Formula, Symmetry, Theory, Remark, Theoretical bandgap [eV], observed
tetragonal CrMg30CuO32, "P4/mmm, #123", HSE06 hybrid DFT, -, 3.01, -
RbYFeBr6, C2, r²SCAN+U+rVV10, -, 3.18, -
Sr2Pd4BiAs3, P-4m2, HSE06 hybrid DFT, -, 0.00, -
monoclinic Cs5Sb2Br12, "C2/m, #12", r²SCAN+rVV10, -, 0.00, -
Rb2VSe3, C2/m, r²SCAN+rVV10, -, 0.82, -
monoclinic Pa2LiO5, "C2/c, #15", HSE06 hybrid DFT, -, 0.34, -
orthorhombic Hf2Al2Ca2O9, "Pbcn, #60", HSE06 hybrid DFT, -, 6.84, -
triclinic K2FeAlB2P4O18H2, "P1, #1", HSE06 hybrid DFT, -, 4.22, -
monoclinic MnCoNaCl6, "C2/c, #15", HSE06 hybrid DFT, -, 1.79, -
orthorhombic Co2LaSiC, "Cmcm, #63", r2SCAN meta-GGA, -, 0.00, -
monoclinic CrMgCs2Br6, "C2/m, #12", r²SCAN+U+rVV10, -, 1.05, -
lenaite (silver iron sulfide), -, GW (G₀W₀@r²SCAN), -, 1.59, "AgFeS2 (I-42d): band gap 0.88 eV (nanostructure, optical measurements on nanowire ensembles)"
Hf4FeRu3, Pmmm, r2SCAN meta-GGA, -, 0.00, -
C9H15N3O6S, P-1, r²SCAN+rVV10, -, 2.51, -
orthorhombic CuSrRb2Cl5, "Cmc21, #36", HSE06 hybrid DFT, -, 3.98, -
orthorhombic Zn4Mg9Y11, "Cmmm, #65", r2SCAN meta-GGA, -, 0.00, -
monoclinic molybdenum ditelluride, "C2/m, #12", HSE06 hybrid DFT, -, 0.00, "MoTe2 (2H): band gap 1.0 eV (bulk, approximate value)"
triclinic C10H26IKN2O6, "P-1, #2", HSE06 hybrid DFT, -, 5.95, -
tetragonal In2Te2S, "I41md, #109", GW (G₀W₀@r²SCAN), -, 2.30, -
tetragonal FeCuTeO6, "P42nm, #102", HSE06 hybrid DFT, -, 1.63, -
hexagonal GaNiEr3S7, "P63, #173", HSE06 hybrid DFT, 4f levels left out, 2.84, -
monoclinic PuTh2Rb3Se6, "C2/m, #12", HSE06 hybrid DFT, -, 0.00, -
In2HfF6, C2/m, HSE06 hybrid DFT, -, 3.24, -
rhombohedral ordered Sn0.25Ge0.75Te, "R3m, #160", HSE06 hybrid DFT, -, 0.22, -
YAgMo2O8, P-1, HSE06 hybrid DFT, -, 3.09, -
orthorhombic Al2CaSe2S2, "Cccm, #66", HSE06 hybrid DFT, -, 4.31, -
monoclinic HgCeLi2Se4, "P2/m, #10", r2SCAN meta-GGA, -, 0.38, -
trigonal Nb2Ti2La2Ba3O15, "P-3m1, #164", HSE06 hybrid DFT, -, 4.03, -
K3BS3, P21/c, HSE06 hybrid DFT, -, 3.73, -
KBaVS4, P21/m, HSE06 hybrid DFT, -, 2.48, -
delafossite silver nickelate, "R-3m, #166", HSE06 hybrid DFT, -, 0.11, -
hexagonal CoMnGe, "P-62m, #189", r2SCAN meta-GGA, -, 0.00, -